Calculated properties

Q: What does r2SCAN-L give for orthorhombic BaSiO3 (P2_12_12_1, No. 19) (+2.4% (001) biaxial strain)?
A: The onset of strong absorption (10 per μm) is 6.009 eV, the reflectance at 589 nm is 7.455 %, the refractive index at 589 nm is 1.751, the extinction coefficient at 589 nm is 0.000, the refractive index at 193 nm is 2.265 and the extinction coefficient at 193 nm is 0.335.
Experimentally, unstrained BaSiO3 (P212121) has a refractive index of 1.67.

Q: What does r²SCAN give for BaAl2Ga2O7 (P63/m) (at 6 GPa)?
A: The electron effective mass is 0.40 electron masses.

Task: estimate the r2SCAN+SOC result for UAuSb2 (P4/nmm).
Answer: magnetic moment 0.0 μB per atom
Experiment gives it a saturation moment per atom of 0.2 μB (1.9 K, spontaneous magnetization).

Q: What does r2SCAN+rVV10 give for PdNiSn (P4/nmm)?
A: The formation energy is -0.3 eV per atom.

Q: What does PBEsol give for tetragonal CuMn2InTe4 (I-42m, No. 121)?
A: The magnetic moment is 0.0 μB per atom.

Q: What does r2SCAN+D3(BJ) give for rhombohedral Te3As4 (R-3m, No. 166) (+2.4% (0001) biaxial strain)?
A: The volume is 26 Å³ per atom.

Q: What does r²SCAN give for epsilon-FeSi (-1.5% [110] uniaxial strain)?
A: The energy relative to the unstrained cell is 3.277 meV/atom and the uniaxial stress, positive in tension is -6.541 GPa.

Task: estimate the HSE06 result for trigonal RuCo6Ag3 (P3m1, No. 156).
Answer: magnetic moment 1.3 μB per atom

Task: estimate the PET-OMat-S (machine-learned potential) result for tetragonal SrVFeP2 (I-4m2, No. 119).
Answer: elastic constant C44 44.59 GPa, Poisson's ratio (Hill average) 0.266, longitudinal speed of sound in a polycrystal 5.137 km/s, transverse speed of sound in a polycrystal 2.902 km/s and elastic Debye temperature 367.8 K

Task: estimate the MACE-MPA-0 (machine-learned potential) result for tetragonal Pd2AgGe (P4/mmm, No. 123).
Answer: lowest optical phonon at the zone centre (negative if imaginary) 62.25 cm⁻¹

Task: estimate the PET-OMAD-S (machine-learned potential) result for orthorhombic CsKMgPb (Amm2, No. 38).
Answer: elastic Debye temperature 114.6 K

Task: estimate the PBEsol result for trigonal Mg4Hg2STe5 (P3m1, No. 156).
Answer: volume 25 Å³ per atom